Benchmark for YbRh6P4 (P3)

Lattice constant a. In the lab it is 6.971 Å (single crystal, single-crystal X-ray diffraction). Calculations give 6.983 Å with r2SCAN.

Lattice constant c. Measurements give 3.673 Å (single crystal, single-crystal X-ray diffraction). Calculations give 3.695 Å with r2SCAN.